Relaxed structures from a DFT study of interstitial Pd in Si2CN4 (Aea2)

They can include metastable forms and reference structures, such as a clean host or a free molecule. Learned potentials proposed many of the starting structures, and made any amorphous part.

A periodic cell (C12N48PdSi24, charge +1, net moment 1 μB), relaxed in HSE06 with forces of up to 0.14 eV/Å left:
85
Lattice="10.9346 0 0 5.4673 -6.963 -7.2743 5.4673 6.963 -7.2743" pbc="T T T"
C 16.382 0.006 -14.355
C 10.936 0.007 -14.249
N 13.915 -1.031 -11.935
C 19.083 -0.079 -11.865
C 13.738 0.153 -11.899
N 18.909 1.109 -11.873
N 19.254 -1.267 -11.804
N 13.578 1.339 -11.816
Si 7.625 -4.218 -9.701
Si 13.137 -4.06 -9.703
Si 10.379 -2.871 -9.724
Si 15.872 -2.799 -9.674
Si 11.462 2.799 -9.712
Si 16.887 2.808 -9.678
Si 8.709 4.085 -9.697
Si 14.184 4.199 -9.658
C 10.941 -0.041 -9.564
N 10.736 -1.226 -9.549
N 11.146 1.142 -9.541
N 16.27 -1.186 -9.386
C 16.36 0.009 -9.415
N 16.45 1.205 -9.381
N 8.882 -3.277 -8.966
N 12.967 3.196 -8.952
N 11.618 -3.803 -8.944
N 17.065 -3.807 -8.935
N 14.35 -3.147 -8.921
N 7.487 3.124 -8.945
N 10.217 3.716 -8.947
N 15.707 3.837 -8.938
Si 11.439 -4.151 -7.266
Si 8.724 -2.829 -7.32
N 8.373 -1.152 -7.284
Si 7.675 2.845 -7.266
Si 13.107 2.809 -7.277
Si 10.392 4.152 -7.295
Si 15.852 4.161 -7.251
Si 5.977 -4.134 -7.249
Si 14.163 -2.815 -7.244
C 8.256 0.02 -7.13
N 10.816 5.776 -7.116
N 5.659 -5.771 -6.956
N 11.018 -5.763 -7.007
N 13.753 -1.203 -6.967
C 13.604 -0.015 -7.025
N 13.444 1.173 -7.025
N 8.163 1.221 -6.909
N 5.278 5.784 -6.94
N 12.959 -3.825 -6.515
N 7.486 -3.699 -6.515
N 15.687 -3.161 -6.511
N 10.228 -3.149 -6.524
N 6.146 3.169 -6.529
N 11.59 3.178 -6.523
N 14.333 3.762 -6.524
N 8.867 3.853 -6.524
Si 6.015 2.833 -4.854
Si 11.38 2.823 -4.856
Si 8.729 4.284 -4.857
Si 13.104 -4.215 -4.841
Si 7.679 -4.02 -4.838
Si 4.885 -2.808 -4.839
Si 10.427 -2.802 -4.844
Si 14.139 4.072 -4.844
C 10.879 0.003 -4.67
Pd 8.427 1.087 -4.725
N 10.742 1.218 -4.657
N 10.97 -1.188 -4.637
N 5.14 -1.122 -4.593
C 5.556 -0.005 -4.627
N 6.04 1.117 -4.62
N 11.585 -3.83 -4.089
N 6.16 -3.692 -4.089
N 3.395 -3.245 -4.094
N 8.877 -2.998 -4.09
N 12.916 3.076 -4.113
N 7.459 3.397 -4.07
N 4.713 3.652 -4.105
N 10.222 3.847 -4.087
N 8.158 1.237 -2.462
N 2.874 -1.253 -2.156
C 2.678 -0.072 -2.187
C 8.242 0.044 -2.222
N 2.476 1.11 -2.171
N 8.348 -1.128 -2.009

A periodic cell (C12N48PdSi24), relaxed in HSE06 with forces of up to 0.27 eV/Å left:
85
Lattice="10.9346 0 0 5.4673 -6.963 -7.2743 5.4673 6.963 -7.2743" pbc="T T T"
C 21.757 0.07 -14.414
C 16.409 -0.025 -14.316
Pd 12.283 -1.239 -12.974
N 19.305 -1.199 -11.875
C 13.597 0.002 -11.936
C 19.152 -0.009 -11.89
N 19.002 1.18 -11.856
N 13.686 1.215 -11.763
N 13.972 -1.18 -11.734
Si 13.149 -4.166 -9.69
Si 7.682 -4.143 -9.702
Si 10.417 -2.832 -9.69
Si 15.875 -2.817 -9.715
Si 11.468 2.796 -9.708
Si 16.943 2.804 -9.702
Si 8.742 4.148 -9.699
Si 14.193 4.138 -9.718
N 16.197 -1.177 -9.485
C 10.941 -0.017 -9.463
C 16.391 0.004 -9.475
N 10.79 -1.206 -9.437
N 11.087 1.173 -9.433
N 16.59 1.184 -9.407
N 17.121 -3.728 -8.956
N 7.522 3.179 -8.952
N 12.983 3.165 -8.962
N 10.258 3.776 -8.957
N 15.712 3.774 -8.971
N 11.634 -3.8 -8.943
N 8.904 -3.193 -8.943
N 14.373 -3.202 -8.947
Si 11.474 -4.169 -7.269
Si 5.979 -4.106 -7.296
Si 8.728 -2.847 -7.266
Si 14.196 -2.822 -7.276
Si 7.682 2.803 -7.281
Si 13.149 2.801 -7.289
Si 10.424 4.12 -7.278
Si 15.841 4.142 -7.309
N 16.333 -5.7 -7.213
C 13.665 -0.011 -7.066
N 16.123 5.824 -7.088
N 11.116 -5.802 -7.024
N 8.353 -1.214 -7.008
N 13.776 -1.204 -7.041
C 8.163 -0.029 -7.044
N 7.963 1.155 -7.03
N 13.55 1.182 -7.038
N 10.768 5.752 -7.012
N 7.506 -3.841 -6.532
N 12.991 -3.804 -6.522
N 10.246 -3.209 -6.524
N 15.724 -3.127 -6.522
N 6.167 3.234 -6.529
N 11.644 3.156 -6.53
N 8.928 3.724 -6.515
N 14.359 3.773 -6.528
Si 10.41 -2.836 -4.852
Si 6.009 2.818 -4.851
Si 11.483 2.792 -4.855
Si 7.691 -4.188 -4.843
Si 13.151 -4.156 -4.846
Si 4.953 -2.814 -4.838
Si 8.75 4.13 -4.84
Si 14.207 4.134 -4.849
N 5.615 1.185 -4.677
N 10.813 -1.215 -4.606
C 5.474 -0.004 -4.627
C 10.971 -0.027 -4.634
N 11.134 1.159 -4.611
N 5.331 -1.193 -4.531
N 6.159 -3.82 -4.112
N 11.63 -3.807 -4.101
N 3.43 -3.177 -4.101
N 8.88 -3.148 -4.121
N 7.531 3.14 -4.094
N 12.995 3.163 -4.106
N 10.262 3.742 -4.102
N 4.783 3.765 -4.091
N 2.897 -1.189 -2.16
C 2.726 -0.002 -2.186
C 8.199 -0.019 -2.18
N 2.547 1.183 -2.161
N 8.025 1.165 -2.168
N 8.372 -1.205 -2.134

A periodic cell (C12N48PdSi24, charge -1, net moment 1 μB), relaxed in HSE06 with forces of up to 0.25 eV/Å left:
85
Lattice="10.9346 0 0 5.4673 -6.963 -7.2743 5.4673 6.963 -7.2743" pbc="T T T"
C 10.911 0.018 -14.307
C 16.417 0.002 -14.336
N 19.237 -1.181 -11.873
N 13.968 -1.114 -11.879
C 13.675 0.048 -11.898
C 19.114 0.011 -11.908
N 13.385 1.21 -11.869
N 18.994 1.203 -11.892
Si 7.659 -4.158 -9.703
Si 13.138 -4.149 -9.727
Si 10.387 -2.805 -9.696
Si 15.861 -2.84 -9.705
Si 16.907 2.796 -9.687
Si 11.453 2.851 -9.704
Si 8.69 4.13 -9.677
Si 14.186 4.214 -9.714
N 10.761 -1.168 -9.461
N 16.257 -1.212 -9.468
C 10.919 0.021 -9.491
C 16.392 -0.022 -9.461
N 11.082 1.21 -9.482
N 16.522 1.17 -9.408
N 11.619 -3.772 -8.96
N 12.962 3.222 -8.961
N 15.695 3.78 -8.952
N 17.08 -3.798 -8.944
N 8.88 -3.195 -8.949
N 14.345 -3.175 -8.947
N 7.502 3.117 -8.928
N 10.217 3.787 -8.946
Si 5.975 -4.129 -7.264
Si 11.452 -4.137 -7.284
Si 8.72 -2.787 -7.276
Si 14.174 -2.8 -7.281
Si 13.118 2.84 -7.292
Si 10.392 4.154 -7.273
Si 15.845 4.165 -7.286
N 8.346 -1.155 -7.154
Si 7.66 2.799 -7.234
C 13.655 0.02 -7.078
N 13.523 1.211 -7.079
N 5.596 -5.756 -6.993
N 11.111 -5.774 -7.031
N 13.802 -1.17 -7.045
N 5.301 5.79 -7.012
N 10.782 5.779 -7.037
N 8.056 1.211 -6.79
C 8.269 -0.014 -6.707
N 12.959 -3.762 -6.521
N 7.487 -3.748 -6.524
N 10.226 -3.193 -6.527
N 15.688 -3.153 -6.52
N 6.128 3.199 -6.529
N 11.604 3.177 -6.53
N 8.867 3.827 -6.528
N 14.335 3.796 -6.524
Si 11.443 2.75 -4.854
Si 5.972 2.877 -4.85
Si 8.741 4.193 -4.851
Si 7.639 -4.102 -4.847
Si 13.108 -4.136 -4.846
Si 4.888 -2.773 -4.846
Si 10.403 -2.79 -4.848
Si 14.156 4.155 -4.85
N 10.894 -1.216 -4.61
N 5.178 -1.12 -4.612
C 10.641 0.009 -4.63
C 5.413 0.055 -4.609
Pd 8.587 0.546 -4.646
N 11.214 1.123 -4.625
N 5.652 1.233 -4.559
N 11.592 -3.822 -4.092
N 6.13 -3.706 -4.098
N 3.389 -3.173 -4.085
N 8.88 -3.181 -4.108
N 12.952 3.185 -4.097
N 7.457 3.322 -4.101
N 4.74 3.813 -4.101
N 10.231 3.751 -4.1
C 8.318 -0.001 -2.626
N 8.079 1.203 -2.328
C 2.692 -0.02 -2.18
N 2.574 1.173 -2.175
N 2.82 -1.213 -2.121
N 8.38 -1.142 -2.117

A periodic cell (C12N48PdSi24, charge -2), relaxed in HSE06 with forces of up to 0.19 eV/Å left:
85
Lattice="10.9346 0 0 5.4673 -6.963 -7.2743 5.4673 6.963 -7.2743" pbc="T T T"
C 10.902 0.02 -14.313
C 16.426 -0.007 -14.335
N 19.228 -1.174 -11.883
N 13.976 -1.113 -11.888
C 13.668 0.046 -11.906
C 19.116 0.019 -11.917
N 13.362 1.204 -11.875
N 19.01 1.213 -11.901
Si 13.141 -4.185 -9.723
Si 7.663 -4.147 -9.695
Si 15.855 -2.851 -9.713
Si 10.388 -2.807 -9.69
Si 16.901 2.796 -9.69
Si 11.453 2.859 -9.703
Si 8.683 4.13 -9.672
Si 14.184 4.239 -9.717
N 10.777 -1.167 -9.469
N 16.252 -1.218 -9.485
C 10.925 0.024 -9.493
C 16.389 -0.028 -9.474
N 11.087 1.214 -9.486
N 16.513 1.164 -9.422
N 11.616 -3.781 -8.958
N 14.341 -3.175 -8.951
N 12.96 3.226 -8.962
N 17.075 -3.801 -8.943
N 8.879 -3.177 -8.945
N 7.496 3.116 -8.931
N 10.214 3.791 -8.944
N 15.692 3.777 -8.95
Si 5.977 -4.124 -7.263
Si 11.446 -4.138 -7.281
Si 14.172 -2.802 -7.286
Si 8.715 -2.746 -7.262
Si 13.119 2.847 -7.295
Si 10.39 4.142 -7.265
Si 15.846 4.162 -7.288
Si 7.66 2.755 -7.23
N 13.813 -1.166 -7.059
N 8.341 -1.136 -7.141
C 13.664 0.024 -7.094
N 13.539 1.215 -7.107
N 5.584 -5.752 -6.996
N 11.128 -5.784 -7.027
N 5.3 5.792 -7.014
N 10.781 5.771 -7.033
N 8.024 1.193 -6.784
N 7.487 -3.755 -6.527
N 12.959 -3.761 -6.522
N 10.224 -3.201 -6.529
N 15.687 -3.148 -6.52
C 8.294 -0.038 -6.532
N 6.124 3.199 -6.528
N 11.606 3.166 -6.527
N 8.86 3.825 -6.535
N 14.336 3.8 -6.519
Si 7.649 -4.095 -4.851
Si 10.411 -2.767 -4.851
Si 5.966 2.886 -4.85
Si 8.734 4.184 -4.856
Si 13.109 -4.124 -4.846
Si 4.894 -2.771 -4.845
Si 11.438 2.703 -4.849
Si 14.145 4.155 -4.845
N 10.941 -1.218 -4.624
N 5.183 -1.116 -4.618
C 10.573 0.001 -4.63
C 5.409 0.061 -4.613
Pd 8.598 0.632 -4.628
N 11.267 1.083 -4.638
N 5.62 1.243 -4.559
N 11.594 -3.831 -4.094
N 6.133 -3.708 -4.098
N 3.393 -3.162 -4.083
N 8.888 -3.188 -4.105
N 12.947 3.187 -4.09
N 7.45 3.323 -4.096
N 10.224 3.74 -4.106
N 4.733 3.825 -4.099
C 8.343 -0.021 -2.719
N 8.081 1.184 -2.317
C 2.694 -0.014 -2.176
N 2.583 1.18 -2.162
N 2.822 -1.207 -2.118
N 8.382 -1.133 -2.1

A periodic cell (C12N48PdSi24, charge -3, net moment 1 μB), relaxed in HSE06:
85
Lattice="10.9346 0 0 5.4673 -6.963 -7.2743 5.4673 6.963 -7.2743" pbc="T T T"
C 16.437 -0.02 -14.369
C 11.086 -0.025 -13.936
N 19.336 -1.205 -11.892
N 14.098 -1.053 -11.9
Pd 11.394 -0.44 -11.945
C 13.33 0.001 -11.912
C 19.135 -0.022 -11.908
N 13.75 1.224 -11.89
N 18.91 1.156 -11.875
C 11.091 -0.051 -9.905
Si 7.68 -4.136 -9.696
Si 13.144 -4.124 -9.729
Si 15.885 -2.83 -9.703
Si 10.434 -2.747 -9.691
Si 11.472 2.685 -9.723
Si 16.922 2.82 -9.689
Si 8.758 4.122 -9.707
Si 14.187 4.143 -9.711
C 16.414 -0.006 -9.466
N 16.246 -1.191 -9.433
N 16.613 1.177 -9.419
N 10.751 -1.172 -9.325
N 11.142 1.115 -9.338
N 11.633 -3.805 -8.959
N 8.909 -3.194 -8.951
N 7.509 3.198 -8.954
N 12.976 3.18 -8.957
N 10.259 3.736 -8.974
N 15.697 3.769 -8.957
N 17.117 -3.762 -8.949
N 14.369 -3.19 -8.947
Si 6.009 -4.233 -7.266
Si 11.465 -4.154 -7.291
Si 8.734 -2.81 -7.283
Si 14.217 -2.844 -7.272
Si 13.134 2.794 -7.299
Si 7.681 2.852 -7.271
Si 10.417 4.119 -7.308
Si 15.863 4.23 -7.278
N 5.611 -5.814 -7.181
N 16.055 5.847 -7.162
C 8.22 0.022 -7.056
N 10.852 5.752 -7.134
N 11.117 -5.793 -7.037
N 8.373 -1.166 -7.011
N 13.83 -1.214 -7.007
C 13.659 -0.027 -7.049
N 8.045 1.21 -7.035
N 13.509 1.161 -7.017
N 7.517 -3.754 -6.535
N 12.981 -3.8 -6.527
N 10.252 -3.194 -6.529
N 15.724 -3.195 -6.532
N 6.161 3.209 -6.539
N 11.631 3.172 -6.522
N 14.357 3.73 -6.528
N 8.908 3.808 -6.533
Si 7.704 -4.215 -4.865
Si 13.132 -4.162 -4.852
Si 4.963 -2.848 -4.86
Si 10.395 -2.837 -4.853
Si 6.024 2.845 -4.864
Si 14.211 4.106 -4.866
Si 8.739 4.295 -4.852
Si 11.453 2.821 -4.849
C 5.493 -0.003 -4.653
N 5.255 -1.18 -4.621
N 10.835 -1.207 -4.628
C 10.967 -0.015 -4.643
N 5.728 1.174 -4.642
N 11.11 1.174 -4.61
N 6.179 -3.779 -4.109
N 11.626 -3.789 -4.094
N 3.43 -3.208 -4.111
N 8.879 -3.129 -4.116
N 7.523 3.241 -4.117
N 12.972 3.181 -4.103
N 4.761 3.721 -4.09
N 10.24 3.76 -4.094
N 2.938 -1.195 -2.2
N 8.312 -1.184 -2.202
C 2.755 -0.008 -2.231
C 8.201 0.008 -2.237
N 2.593 1.179 -2.24
N 8.062 1.2 -2.249

A periodic cell (C12N48PdSi24, charge -4), relaxed in HSE06 with forces of up to 0.15 eV/Å left:
85
Lattice="10.9346 0 0 5.4673 -6.963 -7.2743 5.4673 6.963 -7.2743" pbc="T T T"
C 10.902 0.003 -14.357
C 16.224 0.042 -13.964
N 13.54 -1.235 -11.861
N 19.362 -1.175 -11.875
C 14.022 -0.02 -11.911
C 19.144 0.004 -11.907
Pd 15.988 0.184 -11.943
N 13.255 1.043 -11.885
N 18.952 1.187 -11.892
C 16.251 0.053 -9.89
Si 7.643 -4.131 -9.698
Si 13.159 -4.143 -9.711
Si 10.416 -2.828 -9.685
Si 15.873 -2.665 -9.696
Si 16.906 2.695 -9.662
Si 11.458 2.822 -9.695
Si 8.724 4.12 -9.686
Si 14.205 4.119 -9.718
C 10.915 0.001 -9.469
N 10.685 -1.175 -9.437
N 11.107 1.182 -9.42
N 16.209 -1.118 -9.255
N 16.617 1.142 -9.214
N 17.08 -3.756 -8.962
N 11.66 -3.738 -8.957
N 15.713 3.794 -8.952
N 8.897 -3.212 -8.944
N 14.365 -3.196 -8.938
N 7.499 3.188 -8.936
N 12.975 3.183 -8.942
N 10.219 3.738 -8.947
N 11.275 -5.889 -7.34
Si 11.467 -4.278 -7.294
Si 5.99 -4.131 -7.298
Si 8.73 -2.864 -7.257
Si 14.195 -2.815 -7.283
Si 7.682 2.803 -7.272
Si 13.117 2.83 -7.267
Si 15.875 4.135 -7.285
Si 10.41 4.255 -7.268
N 10.844 5.813 -7.252
N 5.561 -5.769 -7.12
N 8.371 -1.219 -7.02
N 13.803 -1.184 -6.987
C 8.197 -0.03 -7.04
C 13.67 0.006 -7.044
N 8.052 1.159 -6.99
N 13.506 1.194 -7.022
N 16.211 5.778 -7.029
N 7.497 -3.817 -6.524
N 12.973 -3.759 -6.52
N 10.246 -3.23 -6.529
N 15.703 -3.195 -6.51
N 6.159 3.188 -6.516
N 11.613 3.175 -6.523
N 8.895 3.754 -6.526
N 14.361 3.774 -6.517
Si 13.117 -4.126 -4.858
Si 10.392 -2.872 -4.855
Si 8.698 4.221 -4.855
Si 7.673 -4.313 -4.842
Si 4.946 -2.839 -4.842
Si 6.014 2.825 -4.845
Si 11.429 2.842 -4.848
Si 14.203 4.143 -4.846
N 5.289 -1.189 -4.619
N 10.696 -1.193 -4.649
C 5.437 0.001 -4.643
C 10.921 -0.013 -4.648
N 5.573 1.192 -4.621
N 11.152 1.166 -4.605
N 6.165 -3.773 -4.087
N 11.642 -3.749 -4.069
N 3.427 -3.196 -4.096
N 8.885 -3.244 -4.107
N 7.528 3.116 -4.117
N 12.969 3.198 -4.103
N 4.775 3.771 -4.089
N 10.221 3.775 -4.09
N 2.877 -1.19 -2.243
N 8.364 -1.203 -2.234
C 2.716 -0.003 -2.233
C 8.214 -0.012 -2.246
N 2.525 1.183 -2.211
N 8.102 1.179 -2.243

A periodic cell (C12N48PdSi24, charge +3, net moment 1 μB), relaxed in HSE06 with forces of up to 0.18 eV/Å left:
85
Lattice="10.9346 0 0 5.4673 -6.963 -7.2743 5.4673 6.963 -7.2743" pbc="T T T"
C 16.383 0.01 -14.346
C 10.94 0.012 -14.246
N 13.764 -1.069 -11.853
C 13.657 0.131 -11.866
N 18.899 1.101 -11.859
N 19.256 -1.276 -11.78
C 19.079 -0.087 -11.847
N 13.552 1.319 -11.825
Si 7.618 -4.229 -9.706
Si 13.154 -4.053 -9.661
Si 10.375 -2.874 -9.723
Si 15.882 -2.773 -9.667
Si 11.461 2.78 -9.71
Si 16.902 2.81 -9.679
Si 8.718 4.088 -9.699
Si 14.198 4.135 -9.664
N 10.759 -1.246 -9.557
C 10.948 -0.057 -9.567
N 11.137 1.128 -9.536
N 16.272 -1.172 -9.357
C 16.36 0.022 -9.407
N 16.451 1.218 -9.387
N 11.625 -3.825 -8.958
N 8.869 -3.253 -8.976
N 10.227 3.718 -8.958
N 17.062 -3.805 -8.948
N 14.354 -3.142 -8.914
N 7.514 3.094 -8.944
N 12.967 3.187 -8.944
N 15.718 3.843 -8.941
Si 11.452 -4.159 -7.262
Si 5.982 -4.139 -7.264
Si 8.737 -2.846 -7.327
Si 13.109 2.794 -7.267
Si 7.679 2.878 -7.268
Si 10.409 4.166 -7.315
Si 15.843 4.179 -7.256
Si 14.17 -2.806 -7.227
N 8.409 -1.116 -7.245
C 8.28 0.04 -7.077
N 10.823 5.78 -7.101
N 5.669 -5.768 -6.956
N 11.015 -5.758 -7.005
C 13.603 -0.019 -6.992
N 13.424 1.165 -6.992
N 13.77 -1.205 -6.92
N 5.271 5.79 -6.939
N 8.182 1.243 -6.743
N 12.974 -3.839 -6.522
N 7.49 -3.682 -6.52
N 15.7 -3.163 -6.516
N 10.244 -3.134 -6.536
N 6.141 3.169 -6.538
N 11.587 3.179 -6.529
N 14.334 3.756 -6.523
N 8.879 3.873 -6.53
Si 10.421 -2.824 -4.852
Si 5.979 2.823 -4.888
Si 11.354 2.852 -4.868
Si 8.766 4.336 -4.884
Si 13.119 -4.223 -4.845
Si 7.671 -4.036 -4.849
Si 4.894 -2.856 -4.847
Si 14.124 4.071 -4.848
C 10.73 0.049 -4.683
Pd 8.318 1.207 -4.677
N 10.482 1.274 -4.683
N 5.247 -1.127 -4.604
N 10.825 -1.127 -4.639
C 5.693 -0.041 -4.645
N 6.235 1.091 -4.646
N 11.611 -3.781 -4.086
N 6.167 -3.703 -4.087
N 3.405 -3.232 -4.102
N 8.879 -3.032 -4.094
N 12.901 3.045 -4.127
N 7.534 3.266 -4.126
N 4.715 3.615 -4.104
N 10.223 3.894 -4.09
N 8.216 1.236 -2.616
C 8.274 0.035 -2.277
N 2.869 -1.257 -2.163
C 2.679 -0.074 -2.182
N 2.484 1.11 -2.161
N 8.36 -1.123 -2.091

A periodic cell (C12N48PdSi24, charge +3, net moment 1 μB), relaxed in DD-RSH-CAM:
85
Lattice="10.9346 0 0 5.4673 -6.963 -7.2743 5.4673 6.963 -7.2743" pbc="T T T"
C 16.401 0.006 -14.361
C 10.931 0.011 -14.292
N 13.761 -1.087 -11.857
C 19.091 -0.066 -11.875
C 13.637 0.103 -11.886
N 18.898 1.113 -11.881
N 13.506 1.28 -11.867
N 19.282 -1.246 -11.823
Si 7.622 -4.212 -9.696
Si 13.152 -4.069 -9.652
Si 10.377 -2.858 -9.705
Si 15.877 -2.774 -9.66
Si 11.456 2.784 -9.693
Si 16.916 2.813 -9.671
Si 8.726 4.109 -9.688
Si 14.199 4.109 -9.658
C 10.938 -0.044 -9.558
N 10.735 -1.223 -9.544
N 11.14 1.131 -9.534
N 16.227 -1.16 -9.388
C 16.376 0.02 -9.431
N 16.528 1.202 -9.412
N 8.876 -3.252 -8.955
N 11.634 -3.795 -8.943
N 17.073 -3.777 -8.932
N 14.364 -3.174 -8.901
N 7.509 3.138 -8.923
N 12.957 3.196 -8.925
N 10.224 3.719 -8.935
N 15.706 3.801 -8.923
Si 11.457 -4.154 -7.256
Si 5.982 -4.142 -7.258
Si 8.732 -2.852 -7.308
Si 13.107 2.796 -7.252
Si 7.677 2.879 -7.257
Si 10.408 4.166 -7.294
Si 14.177 -2.805 -7.224
N 8.426 -1.114 -7.208
Si 15.841 4.174 -7.249
C 8.276 0.034 -7.061
N 10.791 5.788 -7.097
N 5.678 -5.78 -7.002
N 11.084 -5.774 -7.047
N 13.82 -1.186 -6.967
C 13.617 -0.013 -7.017
N 13.407 1.16 -7.003
N 16.176 5.8 -6.997
N 8.156 1.234 -6.738
N 12.961 -3.796 -6.502
N 7.48 -3.681 -6.503
N 10.229 -3.169 -6.516
N 15.694 -3.187 -6.498
N 6.152 3.196 -6.516
N 11.593 3.19 -6.508
N 14.342 3.741 -6.506
N 8.888 3.842 -6.508
Si 5.971 2.833 -4.872
Si 11.355 2.85 -4.853
Si 8.759 4.317 -4.868
Si 13.127 -4.204 -4.835
Si 7.663 -4.063 -4.84
Si 4.903 -2.858 -4.837
Si 10.415 -2.837 -4.841
Si 14.127 4.087 -4.84
N 10.755 -1.126 -4.658
C 5.695 -0.038 -4.661
C 10.7 0.044 -4.693
Pd 8.296 1.196 -4.68
N 10.477 1.268 -4.688
N 5.278 -1.124 -4.638
N 6.223 1.099 -4.649
N 11.629 -3.755 -4.069
N 6.171 -3.702 -4.069
N 3.42 -3.231 -4.084
N 8.889 -3.094 -4.077
N 12.895 3.084 -4.107
N 7.526 3.253 -4.109
N 4.712 3.631 -4.082
N 10.21 3.868 -4.073
N 8.188 1.216 -2.632
C 8.274 0.016 -2.309
N 2.908 -1.226 -2.188
N 8.384 -1.133 -2.153
C 2.692 -0.054 -2.206
N 2.473 1.118 -2.195

A periodic cell (C12N48PdSi24, charge +2), relaxed in DD-RSH-CAM:
85
Lattice="10.9346 0 0 5.4673 -6.963 -7.2743 5.4673 6.963 -7.2743" pbc="T T T"
C 16.401 -0.008 -14.364
C 10.924 0.011 -14.276
N 13.926 -1.02 -11.955
C 19.085 -0.075 -11.87
C 13.724 0.151 -11.918
N 18.904 1.106 -11.876
N 19.265 -1.257 -11.821
N 13.535 1.322 -11.84
Si 7.615 -4.22 -9.69
Si 13.137 -4.035 -9.702
Si 10.377 -2.868 -9.71
Si 15.866 -2.793 -9.657
Si 11.456 2.791 -9.696
Si 16.902 2.806 -9.66
Si 8.715 4.094 -9.678
Si 14.193 4.159 -9.652
N 10.721 -1.221 -9.557
C 10.94 -0.045 -9.57
N 11.155 1.13 -9.546
N 16.231 -1.174 -9.395
C 16.367 0.009 -9.429
N 16.507 1.193 -9.403
N 8.876 -3.273 -8.954
N 11.626 -3.801 -8.931
N 17.068 -3.786 -8.922
N 14.359 -3.184 -8.892
N 7.499 3.126 -8.916
N 12.951 3.22 -8.924
N 10.212 3.702 -8.926
N 15.699 3.806 -8.914
Si 11.455 -4.166 -7.253
Si 8.73 -2.86 -7.307
Si 13.103 2.802 -7.255
Si 10.392 4.15 -7.282
Si 5.975 -4.136 -7.245
Si 14.169 -2.813 -7.225
N 8.432 -1.14 -7.242
Si 7.674 2.854 -7.243
Si 15.841 4.166 -7.237
C 8.282 0.009 -7.084
N 10.789 5.774 -7.115
N 5.666 -5.777 -6.986
N 11.09 -5.79 -7.037
N 13.799 -1.19 -6.975
C 13.609 -0.014 -7.029
N 13.41 1.161 -7.025
N 16.177 5.8 -6.978
N 8.166 1.205 -6.781
N 12.957 -3.8 -6.492
N 7.474 -3.681 -6.495
N 10.222 -3.192 -6.508
N 15.687 -3.178 -6.488
N 6.149 3.192 -6.508
N 11.589 3.184 -6.506
N 14.335 3.741 -6.502
N 8.877 3.83 -6.497
Si 11.338 2.828 -4.851
Si 13.122 -4.209 -4.828
Si 7.667 -4.036 -4.826
Si 4.899 -2.819 -4.828
Si 10.42 -2.835 -4.837
Si 6.012 2.871 -4.841
Si 14.116 4.069 -4.831
Si 8.725 4.309 -4.847
N 10.837 -1.156 -4.674
C 5.692 -0.008 -4.667
C 10.741 0.015 -4.713
N 6.231 1.113 -4.666
Pd 8.338 1.112 -4.73
N 10.518 1.231 -4.716
N 5.254 -1.095 -4.637
N 11.621 -3.777 -4.059
N 6.164 -3.682 -4.066
N 3.412 -3.228 -4.078
N 8.89 -3.062 -4.071
N 12.879 3.071 -4.1
N 7.446 3.438 -4.056
N 4.687 3.616 -4.079
N 10.193 3.839 -4.063
N 8.192 1.234 -2.658
C 8.28 0.047 -2.324
N 2.895 -1.239 -2.174
C 2.679 -0.068 -2.199
N 2.458 1.104 -2.191
N 8.395 -1.103 -2.116

A periodic cell (C12N48PdSi24, charge +1, net moment 1 μB), relaxed in DD-RSH-CAM with forces of up to 0.15 eV/Å left:
85
Lattice="10.9346 0 0 5.4673 -6.963 -7.2743 5.4673 6.963 -7.2743" pbc="T T T"
C 16.393 0.004 -14.36
C 10.927 0.005 -14.302
N 19.289 -1.222 -11.855
N 13.898 -1.078 -11.927
C 19.101 -0.044 -11.897
C 13.701 0.096 -11.913
N 18.911 1.133 -11.896
N 13.51 1.269 -11.856
Si 7.628 -4.188 -9.691
Si 13.132 -4.073 -9.688
Si 10.38 -2.843 -9.701
Si 15.863 -2.801 -9.671
Si 11.454 2.805 -9.696
Si 16.905 2.813 -9.675
Si 8.714 4.117 -9.687
Si 14.188 4.163 -9.662
N 10.714 -1.198 -9.522
C 10.928 -0.023 -9.543
N 11.138 1.151 -9.525
N 16.223 -1.174 -9.428
C 16.38 0.007 -9.447
N 16.54 1.188 -9.413
N 11.625 -3.771 -8.927
N 17.073 -3.776 -8.924
N 8.885 -3.26 -8.949
N 14.355 -3.177 -8.906
N 7.486 3.173 -8.927
N 12.954 3.208 -8.931
N 10.214 3.727 -8.932
N 15.695 3.788 -8.921
Si 5.977 -4.14 -7.25
Si 11.445 -4.146 -7.256
Si 8.719 -2.841 -7.301
Si 7.67 2.845 -7.261
Si 13.111 2.814 -7.262
Si 10.394 4.155 -7.28
Si 14.173 -2.81 -7.237
N 8.39 -1.163 -7.222
Si 15.851 4.157 -7.25
C 8.239 0.004 -7.133
N 10.768 5.788 -7.096
N 5.664 -5.783 -7.009
N 11.089 -5.777 -7.042
N 13.815 -1.178 -7.01
C 13.624 -0.003 -7.044
N 8.11 1.199 -6.95
N 13.427 1.173 -7.027
N 16.187 5.793 -7.006
N 12.95 -3.779 -6.497
N 7.478 -3.709 -6.497
N 10.212 -3.188 -6.505
N 15.684 -3.19 -6.495
N 6.155 3.198 -6.507
N 11.604 3.201 -6.508
N 14.345 3.749 -6.505
N 8.882 3.814 -6.507
Si 13.116 -4.185 -4.833
Si 7.666 -4.072 -4.827
Si 4.896 -2.811 -4.831
Si 10.415 -2.824 -4.833
Si 5.998 2.847 -4.839
Si 11.401 2.833 -4.848
Si 14.15 4.105 -4.838
Si 8.728 4.248 -4.846
C 10.888 -0.002 -4.673
Pd 8.425 1.056 -4.727
N 10.826 1.209 -4.66
N 10.88 -1.187 -4.646
N 5.184 -1.13 -4.625
C 5.532 0.002 -4.644
N 5.95 1.139 -4.627
N 11.61 -3.794 -4.074
N 6.158 -3.703 -4.075
N 3.409 -3.231 -4.077
N 8.886 -3.095 -4.077
N 12.92 3.137 -4.091
N 7.463 3.355 -4.061
N 4.718 3.691 -4.082
N 10.212 3.812 -4.073
N 8.105 1.212 -2.415
N 2.914 -1.208 -2.183
C 2.695 -0.038 -2.214
C 8.228 0.023 -2.231
N 2.471 1.133 -2.209
N 8.371 -1.146 -2.085
